ordered Mg0.25Zn0.75O (space group Cm, monoclinic) was studied in DFT (r2SCAN), where its cell volume per atom equals 12 A^3/atom.
trigonal Bi2Ge2Te5 was studied in rev-vdW-DF2, where its cell volume per atom equals 31 A^3/atom.
Ba2MoN2 (space group P63/m, hexagonal) was studied in DFT (r2SCAN), where its cell volume per atom equals 23 A^3/atom.
ordered Sr0.5Ca0.5NiO2 (space group I4/mmm, tetragonal) was studied in DFT (r2SCAN), where its cell volume per atom equals 12 A^3/atom.
Ba2Sr4ReTc5O18 (space group I4/mmm) was studied in hybrid DFT (HSE06), where its cell volume per atom equals 13 A^3/atom.
Within r2SCANh, Al2MgSe4 (space group Pm, monoclinic) is found to have a cell volume per atom of 26 A^3/atom.
NiGe2O5 (space group P-1) was studied in r2SCAN+U, where its cell volume per atom equals 11 A^3/atom.
FeInMoO6 (space group P21, monoclinic) was studied in hybrid DFT (HSE06), where its cell volume per atom equals 13 A^3/atom.
Within r2SCAN+U, HMnNiO6Te (space group P21, monoclinic) is found to have a cell volume per atom of 10 A^3/atom.
CoO4Ru (space group I41md, tetragonal) was studied in r2SCAN+U, where its cell volume per atom equals 10 A^3/atom.
Within hybrid DFT (HSE06), F3Li6Mn2O5 (space group Cc, monoclinic) is found to have a cell volume per atom of 8 A^3/atom.
As measured, LiH (Fm-3m) has a volume of 8.45 Å³/atom (diffraction). Within r2SCAN+rVV10, lithium hydride (LiH) (space group F-43m, cubic) is found to have a cell volume per atom of 10 A^3/atom.
BiNbSe4 (space group P2/c, monoclinic) was studied in r2SCAN+rVV10, where its cell volume per atom equals 27 A^3/atom.
Within DFT (r2SCAN), AlNi6V (space group P4/mmm, tetragonal) is found to have a cell volume per atom of 11 A^3/atom.
Within DFT (r2SCAN), YRh2Pt4AuAl4 (space group I4/mmm) is found to have a cell volume per atom of 15 A^3/atom.
Within DFT (r2SCAN), Ti2Mn3Al (space group P63/mmc) is found to have a cell volume per atom of 15 A^3/atom.
Within DFT (r2SCAN), Ca3CrO4 (space group Pmmm, orthorhombic) is found to have a cell volume per atom of 13 A^3/atom.
BiNiO6Y2 (space group Fmmm, orthorhombic) was studied in r2SCAN+U+rVV10, where its cell volume per atom equals 13 A^3/atom.
MoNSn (space group P-1, triclinic) was studied in r2SCAN+rVV10, where its cell volume per atom equals 19 A^3/atom.
Within r2SCAN+rVV10, BiO6PtTi (space group P312, trigonal) is found to have a cell volume per atom of 12 A^3/atom.
Ga2O2(SeO3) (space group P-1) was studied in r2SCAN+rVV10, where its cell volume per atom equals 12 A^3/atom.
MgSbTe (space group Cm, monoclinic) was studied in r2SCAN+rVV10, where its cell volume per atom equals 33 A^3/atom.
Al3CoFe (space group P4mm, tetragonal) was studied in DFT (r2SCAN), where its cell volume per atom equals 12 A^3/atom.
Within r2SCAN+rVV10, GaO6Sb3 (space group R3c, rhombohedral) is found to have a cell volume per atom of 19 A^3/atom.
Within DFT (r2SCAN), BaMnNi3ZnGaGeAs (space group P4/nmm) is found to have a cell volume per atom of 17 A^3/atom.
Within r2SCAN+rVV10, AgBi2GaO5 (space group P-1, triclinic) is found to have a cell volume per atom of 16 A^3/atom.
Measurements on LaPO4 (P21/c) find a volume of 12.79 Å³/atom (diffraction). lanthanum phosphate (LaPO4) (space group I41/a, tetragonal) (spin-unpolarized) was studied in r2SCAN+rVV10, where its cell volume per atom equals 12 A^3/atom.
BaPdSc2O6 (space group I4/mmm) was studied in DFT (r2SCAN), where its cell volume per atom equals 15 A^3/atom.
Within revTPSS, Be3Co9Fe4 (space group P4/mmm, tetragonal) is found to have a cell volume per atom of 10 A^3/atom.
Mg5Sb2Si (space group I-4m2, tetragonal) was studied in DFT (r2SCAN), where its cell volume per atom equals 26 A^3/atom.
Within DFT (r2SCAN), Be3NiO5 (space group Cmc21) is found to have a cell volume per atom of 7 A^3/atom.
BiCrTb6Te (space group P-6, hexagonal) was studied in DFT (r2SCAN), where its cell volume per atom equals 29 A^3/atom.